Computed values

| crystal | symmetry | system | method | remark | result | experimental value |
|---|---|---|---|---|---|---|
| Ag1 Cd1 Cu1 S4 Sn1 | I4̄, no. 82 | - | GAM | - | lowest optical phonon at the zone centre (negative if imaginary) 49.97 cm⁻¹ | - |
| K1 Se4 Te1 Tl1 | Cm, no. 8 | under biaxial strain of +2.4% in the (001) plane | DFT (PBEsol) | doubtful | mean electronic relative permittivity 14.04; long-wavelength refractive index (mean over directions) 3.747 | - |
| Mg5S4Se | I4/mmm | - | DFT (LDA) | - | volume 17.4 Å³/atom | - |
| Ge2 Pt1 | Fm3̄m, no. 225 | - | MACE-MPA-0 (machine-learned potential) | without LO-TO splitting | highest zone-center phonon 161 cm-1 | - |
| CuAu-type NbIr | - | under biaxial strain of +0.8% in the (110) plane | hybrid DFT (HSE06) | without LO-TO splitting | highest zone-center phonon 204 cm-1 | - |
| Ag2Sc2S3Se | C2 | +2% biaxial strain in the (001) plane, other dimensions held | DFT (r2SCAN) | - | static dielectric constant 9.3 | - |
| Ni1 Rh5 | P4/mmm, no. 123 | uniaxial [001] strain of +1% | hybrid DFT (HSE06) | - | computed band gap 0.00 eV | - |
| As1 Nb1 P1 Ta1 | Pmm2, no. 25 | - | SCAN | - | density of states within about 0.2 eV of the Fermi level 0.092 states/eV per atom | - |
| Sb1 Sr1 Ti1 | I4/mmm, no. 139 | - | DFT (r2SCAN) | doubtful: a missing or small moment may come from starting with too little spin, or none | lowest optical phonon at the zone centre (negative if imaginary) 79.87 cm⁻¹ | - |
| S4 Se2 Sn2 Zr1 | Cm, no. 8 | - | DFT (LDA) | - | electron effective mass 0.63 m_e | - |
| Ba1 Cr1 F6 | R3̄m, no. 166 | 8 GPa | CHGNet 0.3.0 (machine-learned potential) | - | volume 13.0 Å³/atom | Ba1 Cr1 F6 (R-3m) at ambient pressure: volume = 13.83 Å³/atom (diffraction) |
| Hg3 Se1 Te5 Zn3 | P3m1, no. 156 | 1.5 GPa | DFT (PBEsol) | - | volume 29.3 Å³/atom | - |
| SrSiN2 | I-42d | - | PET-OMat-S+D3(BJ) (machine-learned potential) | - | bulk modulus 137 GPa | - |
| As4 Hg2 Si1 Sn1 | I4̄, no. 82 | under biaxial strain of -1% in the (001) plane | DFT (r2SCAN) | - | computed band gap 0.00 eV | - |
| S2 Sc2 Se1 | Immm, no. 71 | uniaxial [001] strain of -1% | DFT (r2SCAN) | - | longest distance from Sc to its first shell of neighbours 2.695 Å; mean transverse strain 0.169 % | - |
| In2 Zn1 Zr1 | I4/mmm, no. 139 | - | TPSS | - | volume 20.4 Å³/atom | - |
| Ca1 N1 Pt1 | P4₂/mmc, no. 131 | under biaxial strain of +3% in the (110) plane | DFT (PBEsol) | without LO-TO splitting | highest zone-center phonon 890 cm-1 | - |
| Hf2 Mo1 Pt1 | Fm3̄m, no. 225 | - | hybrid DFT (HSE06) | - | computed band gap 0.00 eV | - |
| Co1 Cu1 Ni1 | P4mm, no. 99 | - | SevenNet-0 (machine-learned potential) | - | lowest optical phonon at the zone centre (negative if imaginary) 80.22 cm⁻¹ | - |
| Ag1 Ba2 O4 Sc1 | P4/mmm, no. 123 | - | r²SCAN+D3(BJ)-ATM | - | electron effective mass 1.57 m_e | - |
| As4 B1 Ga2 In1 | R3m, no. 160 | under biaxial strain of -2.4% in the (0001) plane | DFT (PBEsol) | - | lowest optical phonon at the zone centre (negative if imaginary) 36.85 cm⁻¹ | - |
| Au2 Sb1 Si1 | R3m, no. 160 | - | DFT (PBEsol) | - | volume 20.3 Å³/atom | - |
| Au1 Co2 Mn1 N1 | P4/mmm, no. 123 | - | DFT (LDA) | - | formation energy -0.20 eV/atom | - |
| W1 Zr4 | I4/m, no. 87 | - | PET-OMat-S (machine-learned potential) | - | shear modulus (Hill average) 23.89 GPa; Young's modulus (Hill average) 65.69 GPa; elastic constant C11 114.4 GPa; elastic constant C12 71.36 GPa; elastic constant C13 69.89 GPa; elastic constant C33 140.6 GPa | - |